We ran DFT (PBEsol) on monoclinic InCu<sub>7</sub>O<sub>4</sub> (space group C2/m, monoclinic) (+0.75% (001) biaxial strain) and found that its E(ε) − E(0) is 0.172 meV/atom and its mean biaxial stress (tension positive) is 0.267 GPa. We ran Stillinger-Weber (force field) on tetragonal ordered ZnS<sub>0.5</sub>Te<sub>0.5</sub> (space group P-4m2, tetragonal) (-2% (001) biaxial strain) and found that its E(ε) − E(0) is 8.319 meV/atom and its mean biaxial stress (tension positive) is -2.842 GPa. We ran PET-MAD-S 1.6 (machine-learned potential) on cubic Sc<sub>3</sub>PbC (space group Pm-3m, cubic) (+1.5% (001) biaxial strain) and found that its E(ε) − E(0) is 5.641 meV/atom and its mean biaxial stress (tension positive) is 3.050 GPa. When defect chalcopyrite CdAl2S4 (space group I-4) is calculated with DFT (PBE) (remark: doubtful), the hole effective mass m<sub>h</sub>* harmonically averaged over directions is 2.053 m0. When orthorhombic YSc<sub>6</sub>AlN<sub>8</sub> (space group Pmm2, orthorhombic) is calculated with DFT (PBE), the ΔH<sub>f</sub> is -1.72 eV atom⁻¹. When In4LiF5 (space group R-3m) is calculated with DFT (PBEsol), the V/N is 15.1 A^3/atom. We ran DFT-LDA on trigonal CdAl<sub>2</sub>SnO<sub>6</sub> (space group P-3m1, trigonal) (-1.5% (0001) biaxial strain) and found that its V/N is 11.1 A^3/atom. When monoclinic YSc<sub>4</sub>N<sub>5</sub> (space group C2/m, monoclinic) (+1% (001) biaxial strain) is calculated with r2SCAN meta-GGA, the d<sub>max</sub> from N to its first coordination shell is 2.377 Å and the out-of-plane strain normal to (001) is -0.485 %. When monoclinic Ga<sub>6</sub>P<sub>4</sub>AsSb (space group Cm, monoclinic) is calculated with SevenNet-0 (machine-learned potential), the modulus of rigidity (Hill average) is 27.78 GPa, the Young's modulus (Voigt–Reuss–Hill average) is 73.17 GPa, the VRH Poisson's ratio is 0.317, the Vickers hardness H<sub>V</sub> from an empirical formula is 4.195 GPa, the polycrystalline longitudinal elastic wave velocity v<sub>l</sub> is 4.767 km s⁻¹ and the transverse sound velocity v<sub>t</sub> of the polycrystalline aggregate is 2.468 km s⁻¹. We ran DFT (PBE) on orthorhombic WVC<sub>2</sub> (space group Pmm2, orthorhombic) (-1.5% (100) biaxial strain) and found that its unit cell dimension a is 2.795 Å, its lattice constant b is 2.837 Å, its cell parameter along the c axis is 4.906 Å, its mass density is 11.05 g/cm^3, its nearest-neighbor distance averaged over all atoms is 2.142 Å and its shortest center-to-vertex distance in the W coordination polyhedron is 2.165 Å. When rhombohedral Ag<sub>5</sub>PBr<sub>2</sub> (space group R-3m, rhombohedral) is calculated with MACE-MPA-0 (machine-learned potential), the V/N is 23.1 A^3/atom. When Hf3SnO8 (space group P-43m) is calculated with HSE06@PBE, the calculated energy band gap is 5.50 eV. We ran MACE-MPA-0 (machine-learned potential) on trigonal LaYO<sub>3</sub> (space group P3m1, trigonal) and found that its second-order elastic constant C<sub>11</sub> is 185.9 GPa, its second-order elastic constant C<sub>12</sub> is 132.7 GPa, its second-order elastic constant C<sub>13</sub> is 80.82 GPa, its second-order elastic constant C<sub>33</sub> is 138.8 GPa and its second-order elastic constant C<sub>44</sub> is 62.39 GPa. We ran DFT (PBE) on CdMnO2 (space group C2/m) and found that its V/N is 12.3 A^3/atom. When trigonal ordered Si<sub>0.5</sub>Ge<sub>0.5</sub> (space group P3m1, trigonal) is calculated with DFT-LDA, the unit cell dimension a is 3.898 Å, the cell parameter along the c axis is 9.544 Å, the mass density is 3.995 g/cm^3 and the nearest-neighbor distance averaged over all atoms is 2.372 Å. When trigonal ordered In<sub>0.5</sub>Ga<sub>0.5</sub>P (space group P3m1, trigonal) (-1.6% (0001) biaxial strain) is calculated with GW (G0W0@PBE), the calculated energy band gap is 1.42 eV. Measurements on unstrained In0.5Ga0.5P (alloy, F-43m) find a band gap of 1.9 eV (298 K, direct, random alloy (disordered Ga/In)). When RuCoNi2Si8 (space group P4/mmm) is calculated with PET-OMat-S (machine-learned potential), the second-order elastic constant C<sub>44</sub> is 64.22 GPa, the VRH Poisson's ratio is 0.361, the polycrystalline longitudinal elastic wave velocity v<sub>l</sub> is 6.622 km s⁻¹, the transverse sound velocity v<sub>t</sub> of the polycrystalline aggregate is 3.086 km s⁻¹ and the Debye temperature from elastic constants is 432.9 K. When a two-dimensional (2D) nanosheet of GeP is calculated with WC, the VBM depth below vacuum is 5.63 eV. We ran vdW-DF2 on tetragonal Co<sub>2</sub>NiSi<sub>6</sub> (space group I4/mmm, tetragonal) (+1.6% (110) biaxial strain, out-of-plane dimension fixed) and found that its electronic DOS in a window of about ±0.2 eV centered on the Fermi energy is 0.301 states/eV per atom, its E(ε) − E(0) is 5.335 meV/atom and its mean biaxial stress (tension positive) is 3.680 GPa. We ran PET-MAD-S 1.6 (machine-learned potential) on cubic ordered LaSb<sub>0.25</sub>As<sub>0.75</sub> (space group Pm-3m, cubic) and found that its V/N is 30.7 A^3/atom. We ran DFT (PBE) on hexagonal KZnP (space group P6<sub>3</sub>/mmc, hexagonal) (-1% (0001) biaxial strain) (remark: without LO-TO splitting) and found that its top zone-centre optical mode is 327 cm-1. We ran DFT (PBEsol) on polar orthorhombic ZrO<sub>2</sub> and found that its mass density is 6.079 g/cm^3, its nearest-neighbor distance averaged over all atoms is 2.065 Å, its unit cell dimension a is 5.258 Å, its lattice constant b is 5.050 Å, its cell parameter along the c axis is 5.071 Å and its closest interatomic contact involving zirconium is 2.035 Å. In the lab, it shows a = 5.26, b = 5.068, c = 5.077 Å (diffraction, on the paper's own axes). In the lab, ZrO2 (phase not stated) shows a density of 5.7 g/cm³ (298 K). We ran GW (G0W0@PBE) on PbFCl-type SrFI and found that its calculated smallest direct gap is 6.557 eV. We ran DFT (PBE) on rhombohedral MnZrO<sub>3</sub> (space group R3c, rhombohedral) and found that its maximum local spin moment is 4.348 μ_B. When tetragonal SrSnO3 (space group I4/mcm) is calculated with SevenNet-0 (machine-learned potential), the V/N is 13.8 A^3/atom. Experiment gives SrSnO3 (Pnma) a volume of 13.07 Å³/atom (diffraction). We ran HSEsol on rhombohedral FeBO<sub>3</sub> (space group R-3c, rhombohedral) (lattice parameters set to ScBO<sub>3</sub> values) and found that its total magnetic moment per atom is 1.00 μB per atom. We ran Stillinger-Weber (force field) on trigonal ordered CdSe<sub>0.5</sub>Te<sub>0.5</sub> (space group P3m1, trigonal) and found that its V/N is 30.7 A^3/atom. When rhombohedral TiVC<sub>2</sub> (space group R-3m, rhombohedral) is calculated with TPSS, the calculated energy band gap is 0.00 eV. We ran HSE06@PBE on 3R-MoSSe (space group R3m) and found that its calculated smallest direct gap is 2.216 eV. We ran DFT (PBEsol) on orthorhombic InGa<sub>2</sub>AlSb<sub>4</sub> (space group Pmm2, orthorhombic) (-2.25% (100) biaxial strain, out-of-plane dimension fixed) and found that its E(ε) − E(0) is 12.48 meV/atom and its mean biaxial stress (tension positive) is -3.019 GPa. When hexagonal Lu<sub>2</sub>Si<sub>3</sub>O<sub>9</sub> (space group P6<sub>3</sub>/mcm, hexagonal) is calculated with HSE06@PBE, the calculated energy band gap is 6.38 eV. We ran PET-OMat-S (machine-learned potential) on hexagonal W<sub>2</sub>Mo<sub>5</sub>N<sub>7</sub> (space group P-6m2, hexagonal) and found that its ΔH<sub>f</sub> is -0.35 eV atom⁻¹.